Simulation summary

When a (10$\bar{1}$2) slab of V$_3$Re$_4$N$_5$ (P$\bar{6}$m2) is calculated with r2SCAN, the specific surface energy is 3.10 J/m^2.
We ran r2SCAN on aluminum oxyhydroxide (I4/m) and found that its shear modulus G is 55 GPa and its elastic modulus is 143 GPa. Measurements on AlO(OH) (Pmn21) find a shear modulus of 145.2 GPa (single crystal, Brillouin scattering).
When Hf9C6As4 (P-3m1) is calculated with PBEsol, the ΔE$_f$ is -0.93 eV atom⁻¹.
We ran r2SCAN on Hf2WC3 (C2/m) and found that its cell volume per atom is 11.6 Å3/atom.